When HfSnO4 (space group P-4m2) is calculated with GW (G0W0@LDA), the calculated band-gap energy is 3.37 eV.
We ran GGA-PBE on Mo3ReS8 (space group Imm2) and found that its calculated band-gap energy is 0.00 eV.
We ran GGA-PBEsol on NaScAl4 (space group Pm) and found that its calculated band-gap energy is 0.00 eV.
We ran GGA-PBE on HZO (space group P21/m) and found that its calculated band-gap energy is 4.26 eV.
We ran GGA-PBE on InGaAsSb (space group R3m) (+1.5% biaxial strain in the (0001) plane) and found that its calculated band-gap energy is 0.00 eV.
When lanthanum scandate (space group P3m1) (at 4.5 GPa) is calculated with GW (G0W0@PBE), the calculated band-gap energy is 5.44 eV. Experiment gives LaScO3 (Pnma) at ambient pressure a band gap of 6.0 eV (onset of optical conductivity).
When GeBiSbTe4 (space group R-3m) (-1% uniaxial strain along [1-100]) is calculated with HSE03, the calculated band-gap energy is 0.63 eV. In the lab, unstrained GeBiSbTe4 (trigonal, R-3m) shows a band gap of 0.2 eV.
When La3Y3TaNbO14 (space group P1) is calculated with revTPSS, the calculated band-gap energy is 3.24 eV.